First-principles data

Compound & Space group & Theory & r2SCAN-calculated ε$_{inf}$ & lab value \\
\hline
AsCl$_{2}$Si & C2/m, #12 & r2SCAN meta-GGA & 4.01 & - \\
CaMgO$_{6}$Ti$_{2}$ & R3, #146 & r2SCAN meta-GGA & 4.87 & - \\
KSbSe$_{2}$ & C2/c, #15 & r2SCAN meta-GGA & 6.25 & - \\
BiRbSr & P4/nmm, #129 & r2SCAN meta-GGA & 6.00 & - \\
Mo$_{3}$S$_{8}$Se$_{2}$W$_{2}$ & P3m1, #156 & r2SCAN meta-GGA & 11.60 & - \\
Cs$_{2}$F$_{6}$Zr & P$\bar{3}$m1, #164 & r2SCAN meta-GGA & 2.25 & - \\
BaBr$_{6}$ScTl & P2$_{1}$, #4 & r2SCAN meta-GGA & 3.84 & - \\
As$_{5}$K$_{2}$S$_{9}$Tl & P1, #1 & r2SCAN meta-GGA & 5.71 & - \\
AlO$_{6}$Sr$_{2}$V & Fm$\bar{3}$m, #225 & r2SCAN meta-GGA & 5.55 & - \\
spinel CdGa$_{2}$O$_{4}$ & Fd$\bar{3}$m, #227 & r2SCAN meta-GGA & 4.11 & - \\
CaO$_{4}$Sc$_{2}$ & Pnma, #62 & r2SCAN meta-GGA & 4.22 & - \\
defect chalcopyrite CdGa$_{2}$Te$_{4}$ & - & r2SCAN meta-GGA & 8.70 & - \\
MoO$_{4}$Tl$_{2}$ & C2, #5 & r2SCAN meta-GGA & 4.50 & - \\
CsH$_{3}$Se$_{10}$Si$_{4}$ & R3, #146 & r2SCAN meta-GGA & 3.96 & - \\
In$_{2}$K$_{2}$O$_{6}$Pb & C2/m, #12 & r2SCAN meta-GGA & 3.59 & - \\
Ba$_{2}$O$_{6}$SrW & C2/m, #12 & r2SCAN meta-GGA & 4.10 & - \\
LiNaSe$_{2}$Zn & I$\bar{4}$m2, #119 & r2SCAN meta-GGA & 5.01 & - \\
Na3AlP2 & Ibam & r2SCAN meta-GGA & 5.70 & - \\
Mg$_{6}$N$_{2}$PSb & I4/mmm, #139 & r2SCAN meta-GGA & 8.92 & - \\
cristobalite-like BO$_{4}$P & - & r2SCAN meta-GGA & 2.53 & electronic permittivity 2.7 (tetragonal I-4, single crystal, in the basal plane, 300 K, FTIR reflectivity) \\
HgP$_{2}$PbSe$_{6}$ & P2$_{1}$, #4 & r2SCAN meta-GGA & 7.57 & - \\
HgI$_{4}$Na$_{2}$ & I$\bar{4}$2m, #121 & r2SCAN meta-GGA & 3.57 & - \\
KTlCl2 & P4/mmm & r2SCAN meta-GGA & 3.30 & - \\
Cl$_{2}$SeZn$_{2}$ & I$\bar{4}$m2, #119 & r2SCAN meta-GGA & 4.01 & - \\
MgSn4O2(BO3)2 & P-4 & r2SCAN meta-GGA & 4.09 & - \\
Cu$_{2}$O$_{2}$Sr & I4$_{1}$/amd, #141 & r2SCAN meta-GGA & 5.53 & - \\
K2CaSiTe4 & I-42m & r2SCAN meta-GGA & 5.55 & - \\
(SCl2)(Br2) & Pmmn & r2SCAN meta-GGA & 7.06 & - \\
Cs$_{4}$SSe$_{3}$Te$_{2}$ & P1, #1 & r2SCAN meta-GGA & 5.42 & - \\
BaNbO2N & P4mm & r2SCAN meta-GGA & 5.36 & - \\
Li3VO4 & Pmn21 & r2SCAN meta-GGA & 3.08 & - \\
BaGa2Se4 & Cccm & r2SCAN meta-GGA & 5.50 & - \\